Calculated properties

r2SCAN meta-GGA gives Pt2B (#194) (+1.5% biaxial strain in the (0001) plane) a unit-cell edge length a of 2.970 Å, a lattice parameter c of 10.21 Å, a volumetric mass density of 17.07 g/cc, an average nearest-neighbor distance of 2.193 Å, a minimum first-shell distance around B of 2.193 Å and a largest B–ligand distance in the first coordination shell of 2.193 Å.
r2SCAN meta-GGA predicts that InNi2Y (#166) has a volumetric mass density of 7.423 g/cc, an average nearest-neighbor distance of 2.615 Å, a unit-cell edge length a of 4.391 Å, a lattice parameter c of 12.90 Å and an In-site bond length averaged over the 6 nearest neighbours of 2.591 Å.
HSE06 hybrid DFT predicts that AlPt2Mo (#123) has a calculated electronic band gap of 0.00 eV.
r2SCAN meta-GGA predicts that BaMoO4 (P21/m) has a volumetric mass density of 4.796 g/cc, an average nearest-neighbor distance of 1.910 Å, a unit-cell edge length a of 4.723 Å, a b-axis lattice constant of 5.881 Å, a lattice parameter c of 7.498 Å and a ∠(a, c) of the conventional cell of 98.70 degrees. Experimentally, BaMoO4 (I41/a) has a density of 4.975 g/cm³ (298 K).
vdW-DF-C09 predicts that In3AuBa2 (#8) (remark: doubtful: it includes the strain energy of another functional's geometry) has a formation energy per atom of -0.60 eV per atom.
DFT-LDA predicts that SnInSb (#156) has a density of states N(E) averaged over approximately EF ± 0.2 eV of 0.399 states/eV per atom and an avg. Fermi velocity vF of 8.868 10⁵ m/s.
r²SCAN+SOC predicts that LaGa3Al (I4mm) has a V/N of 20.7 Å³/atom.
SevenNet-l3i5 (machine-learned potential) gives In2Ga2PSb3 (Cm) (at 3 GPa) a lowest ω_opt(Γ) (< 0 if imaginary) of 37.41 cm⁻¹.
DFT (PBEsol) predicts that ordered Ga1.5Al0.5NAs (#8) has a V/N of 16.3 Å³/atom.
DFT (PBEsol) gives LaBa3O4 (#12) (-4.5% biaxial strain in the (001) plane, other dimensions held) a density of states N(E) averaged over approximately EF ± 0.2 eV of 0.204 states/eV per atom, a total energy per atom referenced to zero strain of 57.57 meV atom⁻¹ and an average of the two in-plane principal stresses (tension taken as positive) of -11.94 GPa.
CHGNet 0.3.0 (machine-learned potential) predicts that ordered Ba3In0.5Ga0.5O5 (#121) has a V/N of 18.7 Å³/atom.
DFT (PBEsol) gives SnCaTe2 (#123) (-4.5% biaxial strain in the (001) plane) a V/N of 28.7 Å³/atom.
LDA (VWN) gives GaFe3 (#71) a total magnetic moment per atom of 1.65 Bohr magnetons per atom.
r2SCAN meta-GGA gives Li2SiSSe2 (Cmc21) a lowest ω_opt(Γ) (< 0 if imaginary) of 61.96 cm⁻¹.
DFT-LDA predicts that Heusler AlCu2Ti has a V/N of 12.8 Å³/atom. In the lab, it shows a volume of 13.66 Å³/atom (diffraction).
r2SCAN meta-GGA predicts that ordered LuCl1.5I1.5 (#174) (on the lattice of La2Cl3I3) has a lowest ω_opt(Γ) (< 0 if imaginary) of -48.48 cm⁻¹, an average electronic part of the relative permittivity of 4.295, a direction-averaged n(0) of 2.072 and an optical anisotropy Δn (ne − no) of 0.102.
HSE06 hybrid DFT predicts that PdSrH4 (#71) (+1.5% shear strain between [001] and [100]) has a calculated direct band gap of 3.290 eV, a total energy per atom referenced to zero strain of 0.070 meV atom⁻¹ and a τ of 0.121 GPa.
HSE06 hybrid DFT gives SnIn2CaO6 (#146) (+1.5% biaxial strain in the (10-10) plane, other dimensions held) a calculated electronic band gap of 3.14 eV.
DFT (PBEsol) predicts that YIn3Sc2N6 (#12) has a lowest ω_opt(Γ) (< 0 if imaginary) of 103.1 cm⁻¹, an average electronic part of the relative permittivity of 9.060, a lattice thermal conductivity at 300 K, averaged over x, y and z of 7.424 W/(m K), a lattice thermal conductivity (κxx + κyy + κzz)/3 at 300 K with one isotope per element of 7.427 W/(m K) and a direction-averaged n(0) of 3.010.
OFR2 gives SrZnInCd2 (C2) a density of states N(E) averaged over approximately EF ± 0.4 eV of 0.459 states/eV per atom.
r2SCAN meta-GGA predicts that Co5NbTi4 (#123) has a unit-cell edge length a of 3.006 Å, a lattice parameter c of 15.05 Å, a volumetric mass density of 7.071 g/cc, an average nearest-neighbor distance of 2.587 Å, a minimum first-shell distance around Co of 2.562 Å and a largest Co–ligand distance in the first coordination shell of 3.006 Å.
HISS predicts that Ag3SO4F (#215) (remark: without LO-TO splitting) has a highest Γ-point phonon frequency of 1133 cm⁻¹.
LAK gives HfTe2 (hafnium ditelluride) (#186) a density of states N(E) averaged over approximately EF ± 0.2 eV of 0.181 states/eV per atom.
CHGNet 0.3.0 (machine-learned potential) predicts that NbPt2 (Immm) (+2% uniaxial strain along [010]) has a lowest ω_opt(Γ) (< 0 if imaginary) of 20.60 cm⁻¹.